Simulation summary

## L12 LaSn3 (Pm-3m)
rev-vdW-DF2 results
ν (Hill average): 0.309
longitudinal sound velocity v_l (polycrystalline): 3.445 km s⁻¹
transverse sound velocity v_t of the polycrystalline aggregate: 1.812 km s⁻¹
Debye temperature from elastic constants: 196.6 K
experiment: Debye temperature = 205 K (calorimetric, experimental value quoted from Bucher et al.)

## cubic perovskite PTO, relaxed from Pmmm
PBE0 results
theoretical band gap E_g: 3.44 eV